1. BaIn3Ge in I4mm: r²SCAN mass density 6.41 g/cc, decomposition energy ΔEd (compound minus competing phases) 47 meV atom⁻¹, atomization energy per atom 3.06 eV per atom, density of states at the Fermi level 0.23 per eV per atom
2. TlCa2AsTe4 in Cmmm: r2SCAN+rVV10 E_f -1.00 eV per atom
3. CaPd2P2 in I4/mmm: r2SCAN+rVV10, from the optical spectrum free-carrier plasma energy 5.12 eV
4. LaNi2Rh2Sn in Cmmm: r²SCAN E_f -0.49 eV per atom
5. Cs6InPb8 in R-3: r2SCAN+rVV10 highest plasma frequency ωp in any direction 3.83 eV, plasma frequency ratio (largest/intermediate) 8.0
6. Tl2Hg(SeO3)2 in R-3m: r²SCAN volume per atom 17.4 A^3/atom
7. La6ZnIn in P4/mmm: r2SCAN+rVV10 mass density 6.83 g/cc, atomization energy per atom 3.95 eV per atom, density of states at the Fermi level 1.198 per eV per atom
8. TlCuBe2Te4 in I-4: r²SCAN volume per atom 26.6 A^3/atom
9. PtHfSe2S2 in R-3m: r2SCAN+D4 E_f -1.13 eV per atom
10. La3Th in Pmmm: r²SCAN mass density 7.62 g/cc, atomization energy per atom 4.40 eV per atom, density of states at the Fermi level 1.446 per eV per atom
11. In5Sb in P6/mmm: r2SCAN+rVV10 E_f 0.01 eV per atom
12. NaPdAg in Imma: isotropic Eliashberg theory in PBEsol superconducting critical temperature Tc from the isotropic Eliashberg equations 0.0 K
13. WNiP2 in P63/mmc: r²SCAN ρph(300 K) along the best-conducting direction (r2SCAN) 21.33 μΩ·cm
14. AuSiSb in R3m: derived from G0W0@r2SCAN (with r2SCAN's spin-orbit coupling added) theoretical G0W0+SOC band-gap mismatch relative to a target of 0.95 eV 0.06 eV
15. K2PdAs in Cmcm: PBEsol mass density 3.97 g/cc, density of states at the Fermi level 0.68 per eV per atom
16. rhombohedral GeSe in R3m: rev-vdW-DF2 volume per atom 23.1 A^3/atom; vs experiment: GeSe (Pnma): volume = 22.57 Å³/atom (diffraction)
17. CsBi2ClF6 in Imm2: r2SCAN+rVV10 magnetic moment 0.00 μB/atom
18. HgCl2 in R-3m: HSE06 theoretical smallest direct band-gap energy Eg,dir 3.43 eV; vs experiment: HgCl2 (Pnma): band gap = 4.4 eV
19. PbMgGe2O6 in C2/c: r²SCAN volume per atom 12.8 A^3/atom
20. Li2CeBr6 in P-31m: r2SCAN+rVV10 E_f -1.73 eV per atom
21. PbLuCuS3 in Cmcm: DD-r2SCANH with spin-orbit coupling DD-r²SCANH direct–fundamental gap difference Eg,dir − Eg 0.45 eV
22. HgScO2F in Pmmm: HSE06, of the electrons alone, at long wavelengths refractive index anisotropy (Δn) 0.454, refractive index 1.804
23. PbBiTe in P3m1: r2SCAN+rVV10, for the best-conducting or the mean polarisation Epl of the lowest plasmon mode (best-conducting or average polarization) 6.25 eV
24. Li2TiBr6 in P-31m, gap: HSE06, wavelength: 589, thickness: 500: r2SCAN+rVV10 with independent particles and HSE06's gap, at long wavelengths n(0) (IPA) 2.16, zero-frequency birefringence at the independent-particle level 0.008
25. Cs2NaAsO4 in P21/m: evGW0 theoretical bandgap energy 7.32 eV
26. TlBiTe2 in R-3m: r2SCAN+rVV10 theoretical bandgap energy 0.56 eV
27. Th3Pd4 in R-3: r²SCAN mass density 11.70 g/cc, decomposition energy ΔEd (compound minus competing phases) 10 meV atom⁻¹, atomization energy per atom 5.71 eV per atom, density of states at the Fermi level 0.69 per eV per atom
28. HfGeSb2Te6 in Cm: r2SCAN+rVV10 E_f -0.34 eV per atom
29. RaHfSeS2 in Ima2: r2SCAN+rVV10 volume per atom 26.1 A^3/atom
30. ordered PbBr0.5Cl1.5 in P21/m: r2SCAN+rVV10 magnetic moment 0.00 μB/atom
31. Sr4SnS5 in I4/mmm: r²SCAN average electron effective mass 0.21 m0
32. MnP-type PdSi in Pnma: r²SCAN ρph(300 K) along the best-conducting direction (r2SCAN) 12.38 μΩ·cm